Calculated properties

[PET-OMat-S (machine-learned potential)] Co2AlGe in Fm-3m: mean atomic volume = 12 Å^3/atom
[PET-OMat-S (machine-learned potential)] ZnYGaSe2Te2 in C2: mean atomic volume = 30 Å^3/atom
[DFT (r2SCAN)] LaO2 in Fm-3m: mean atomic volume = 16 Å^3/atom
[hybrid DFT (HSE06)] F6PdSr in R-3: mean atomic volume = 17 Å^3/atom
[r2SCAN+SOC] As4BGaIn2 in I-42m: mean atomic volume = 23 Å^3/atom
[DFT (PBEsol)] CuSb in P21/m, at 2 GPa: mean atomic volume = 18 Å^3/atom
[DFT (PBEsol)] Sr2TaZrO6 in R-3: mean atomic volume = 13 Å^3/atom
[rVV10] MoSe6V2 in P-1: mean atomic volume = 21 Å^3/atom
[PET-OMAD-S+D3(BJ) (machine-learned potential)] molybdenum(IV) sulfide in P-6m2: mean atomic volume = 17 Å^3/atom [observed: MoS2 (R3m): volume 17.73 Å³/atom (diffraction)]
[r2SCAN+rVV10] dipalladium silicide in P-62m, +1% biaxial strain in the (10-10) plane: mean atomic volume = 14 Å^3/atom [observed: unstrained Pd2Si (P-62m): volume 13.94 Å³/atom (diffraction)]
[DFT (r2SCAN)] Ni2In in Fd-3m: mean atomic volume = 14 Å^3/atom [observed: Ni2In (P63/mmc): volume 12.97 Å³/atom (diffraction)]
[r2SCAN+D3(BJ)] As2C6Cl2S4 in P21/c: mean atomic volume = 21 Å^3/atom
[MACE-MPA-0 (machine-learned potential)] Co2NiSc4Zn in R-3m, +3% uniaxial strain along [1-100]: mean atomic volume = 16 Å^3/atom
[DFT (r2SCAN)] AuBr2I3K2 in P-1: mean atomic volume = 39 Å^3/atom
[DFT (PBEsol)] rhombohedral perovskite AlBiO3, +2% biaxial strain in the (10-10) plane: mean atomic volume = 11 Å^3/atom
[DFT (r2SCAN)] MoNbW5 in Fmm2, +1.5% biaxial strain in the (001) plane: mean atomic volume = 16 Å^3/atom
[hybrid DFT (HSE06)] CaHfO6Pb2 in F-43m: mean atomic volume = 14 Å^3/atom
[DFT (PBEsol)] CoNiSb4V2 in P-31m: mean atomic volume = 18 Å^3/atom
[DFT (PBEsol)] Al2La6NO in Fm-3m, -3% biaxial strain in the (110) plane: mean atomic volume = 24 Å^3/atom
[DFT (PBEsol)] Ga7N3As4 in R3m: mean atomic volume = 17 Å^3/atom
[r2SCAN+D3(BJ)+SOC] Al3Hg2 in P-3m1: mean atomic volume = 20 Å^3/atom
[DFT (r2SCAN)] chalcopyrite AIS, -0.5% uniaxial strain along [110]: mean atomic volume = 25 Å^3/atom [observed: unstrained AgInS2 (I-42d): volume 24.16 Å³/atom (diffraction)]
[DFT (LDA)] Ge2NbSi2W in C2/m, +1.6% biaxial strain in the (001) plane: mean atomic volume = 15 Å^3/atom
[MACE-MPA-0 (machine-learned potential)] Rb6OSe2 in P-3m1: mean atomic volume = 34 Å^3/atom